DFT results

Compound  Space group  Case  Functional  Remark  Cell volume per atom [Å³/atom]  measured
LaNiBi2  P4/nmm  -  PBEsol  -  25  -
Au5Cu3  I4mm  -  PET-MAD-S 1.6 (machine-learned potential)  -  16  -
C4Br2F6Te  C2/c  at 6 GPa  PET-MAD-S 1.6+D3(BJ) (machine-learned potential)  -  14  -
TiSi3O8  P2/m  +0.5% biaxial strain in the (001) plane  r²SCAN  -  8  -
Ba3SrIr2O9  P-3m1  -  PBEsol  -  16  -
CB4Cl6O  R3m  -  HSE06+D3  -  23  volume = 22.69 Å³/atom (292 K, diffraction)
AgAl3Bi2Se2  P-4m2  -  PBEsol  -  28  -
Hf3NbO8  P-4m2  -  r²SCAN  -  11  -
MoSn3S5Se3  Cm  -  PBEsol  -  24  -
Si2CSn  Pmm2  -  PBEsol  -  17  -
CsNa2P  Fm-3m  -  r²SCAN  -  27  -
C4H4TlI3N2  P-1  at 4 GPa  r2SCAN+D3(BJ)  -  16  -
In2BiS  R-3m  -  PBEsol  -  26  -
AuAg4CuSn4  Pm  at 2 GPa  PBEsol  -  20  -
CuInSn2O6  R3  -4.5% uniaxial strain along [0001]  PBEsol  -  12  -
MgO (magnesium monoxide)  Pm-3m  at 16 GPa  AFQMC  -  8  MgO (Fm-3m) at ambient pressure: volume = 9.34 Å³/atom (diffraction)
In2Ga2ZnCuO8  Pm  -1% uniaxial strain along [010]  PET-OMat-S (machine-learned potential)  -  12  -
Y4Hf3Zr3O18  Cm  at 5 GPa  r²SCAN  -  14  -
Y4Sb3S  Pmm2  +1% biaxial strain in the (100) plane  PBEsol  -  28  -
MoCd6  Fm-3m  -  SCAN+rVV10  -  21  -
V6CrGe  Pm-3  -  r²SCAN  -  13  -
Ta2AsP  Imm2  Imm2 order with 50% unlike pairs  PBEsol  -  16  -
Ti2SnPtS8  P3m1  -  rev-vdW-DF2  -  20  -
Mn5CoSi6  Immm  -  HSE06  not the ground state; doubtful  14  -
Ti4PbSb  P-6m2  -  SevenNet-l3i5 (machine-learned potential)  -  19  -
CrPt6Sn  P4/mmm  -  PET-OMat-S (machine-learned potential)  -  16  -
Ti3TaTl2C2  P3m1  -  PET-MAD-S 1.6 (machine-learned potential)  -  15  -
C24H12Cl4N4O2S8  P-1  at 6 GPa  r2SCAN+D3(BJ)  -  10  C24H12Cl4N4O2S8 (P-1) at ambient pressure: volume = 13.26 Å³/atom (293 K, diffraction)
C10H6As4O4  Fmmm  -2.4% biaxial strain in the (001) plane  r2SCAN+D3(BJ)  -  14  -
CoAl2  Fm-3m  -  r²SCAN  -  15  -
Ta4Ga3Al  Pmm2  -  PET-OMat-S (machine-learned potential)  -  17  -
LuGeSi  Cmcm  -  MACE-MPA-0 (machine-learned potential)  -  19  -